{"formula": "BaAl2O4", "sg": "Ama2", "observed": "BaAl2O4 (hexagonal, P63): formation enthalpy = -2324.2 kJ/mol (298 K)", "xc": "r2SCAN", "formation energy [eV per atom]": -3.3}
{"formula": "lithium zinc phosphate (LiZnPO4)", "sg": "No. 82", "case": "-0.5% uniaxial strain along [100]", "observed": "unstrained LiZnPO4 (Cc): volume = 12.02 Å³/atom (diffraction)", "xc": "r2SCAN", "volume [Å³ per atom]": 12}
{"formula": "ordered K0.5Li0.5TlO", "sg": "No. 8", "xc": "EV93", "mean electronic relative permittivity": 4.635, "long-wavelength refractive index (mean over directions)": 2.153}
{"formula": "AlAsSiS", "sg": "No. 156", "xc": "r²SCAN+D3(BJ)", "mean electron effective mass [electron masses]": 0.52}
{"formula": "La2BCl", "sg": "No. 166", "xc": "PBEsol", "volume [Å³ per atom]": 24}
{"formula": "ordered Zn0.5Cd0.5SiAs2", "sg": "No. 82", "xc": "BLYP", "volume [Å³ per atom]": 25}
{"formula": "CaMg5P4", "sg": "No. 164", "case": "+1.6% biaxial strain in the (0001) plane", "xc": "PBEsol+D3", "volume [Å³ per atom]": 20}
{"formula": "Nb2PdNiZn2In2", "sg": "No. 115", "xc": "r2SCAN", "remark": "without LO-TO splitting", "highest zone-center phonon frequency [cm⁻¹]": 226}